DFT results

## Al2AsSb (R3m)
DFT (PBEsol) results
calculated minimum direct energy gap: 0.412 eV

## PbTiCl3I3, free-standing 2D crystal, -0.8% in-plane biaxial strain
HSEsol results
calculated minimum direct energy gap: 2.216 eV

## Ta2O5 (C2/m), (001) biaxial strain, ε = -0.5%
HSE06@PBE results
calculated minimum direct energy gap: 3.901 eV
measured: unstrained Ta2O5 (Amm2): band gap 4.0 eV (powder, diffuse reflectance)

## In2GaAlO6 (Cm), (001) biaxial strain, ε = +2%
DFT-LDA results
calculated minimum direct energy gap: 1.093 eV

## ZrSn4S10 (P-3m1)
vdW-DF results
calculated minimum direct energy gap: 1.426 eV

## Na2Bi2SO3 (Imm2)
revTPSS results
calculated minimum direct energy gap: 1.729 eV

## AlN (F-43m), +0.75% uniaxial strain along [111]
PBE+D4 results
calculated minimum direct energy gap: 4.126 eV
measured: AlN (F-43m): smallest direct gap 5.93 eV (film, spectroscopic ellipsometry)

## PbSnO2 (R3m), -1.5% biaxial strain in the (0001) plane
DFT (PBE) results
calculated minimum direct energy gap: 1.265 eV